First-principles data

Compound, Space group, measured, Method, Cell volume per atom [Å³/atom]
pyrite FeS2, Pa-3, volume 13.25 Å³/atom (diffraction), HSEsol, 13
rock-salt RbBr, Fm-3m, volume 40.65 Å³/atom (diffraction), PBEsol, 40
cubic LaH2, -, volume 15.09 Å³/atom (diffraction), "MACE-MPA-0 (a learned potential that was trained on PBE), at its own relaxed structure and not DFT's", 15
RbCu2VS4, Ama2, "volume 22.71 Å³/atom (293 K, diffraction)", revPBE, 26
D-type Er2S3, -, volume 22.95 Å³/atom (diffraction), rev-vdW-DF2, 23
TaMn2 Laves phase, -, volume 13.26 Å³/atom (diffraction), PBE0, 16
antifluorite Na2S, Fm-3m, volume 23.39 Å³/atom (diffraction), vdW-DF-cx, 24
Cs2CrO4, Pnma, volume 20.71 Å³/atom (diffraction), HSE06, 22
Ba2CuTeO6, C2/m, Ba2CuTeO6 (I4/m): volume 13.50 Å³/atom (diffraction), r2SCAN, 14
antifluorite K2O, -, volume 22.22 Å³/atom (diffraction), optB86b-vdW, 21
Sr2Bi2O5, Pnma, -, SCAN, 19
Pb3O4, P42/mbc, "volume 18.20 Å³/atom (293 K, diffraction)", rVV10, 19
roaldite (Fe4N), -, Fe4N (P-43m): volume 10.89 Å³/atom (diffraction), vdW-DF2, 12
PrAs, Fm-3m, volume 26.96 Å³/atom (diffraction), PBE+D3, 27
Sr2SnS3F2, Pnma, volume 20.79 Å³/atom (diffraction), revPBE+D3, 21
EuSe2, I4/mcm, -, r2SCAN+rVV10, 26
orthorhombic YF3, -, volume 11.95 Å³/atom (diffraction), "PET-OMat (a learned potential that was trained on PBE), at its own relaxed structure and not DFT's", 13
Fe2P-type Pt2Ge, -, -, PBEsol, 15
zinc-blende CdS, F-43m, volume 24.81 Å³/atom (diffraction), OFR2, 25
Ni2B, I4/mcm, volume 8.82 Å³/atom (diffraction), r2SCANh, 8
zircon-type HoVO4, -, volume 12.98 Å³/atom (diffraction), revTPSS, 13
BaPd(IO3)4, P1, "volume 16.60 Å³/atom (293 K, diffraction)", vdW-DF2, 18
L12 FePd3, Pm-3m, -, HSE06+D3, 14
HoCoO3, Pnma, volume 10.27 Å³/atom (diffraction), r2SCAN+D3, 10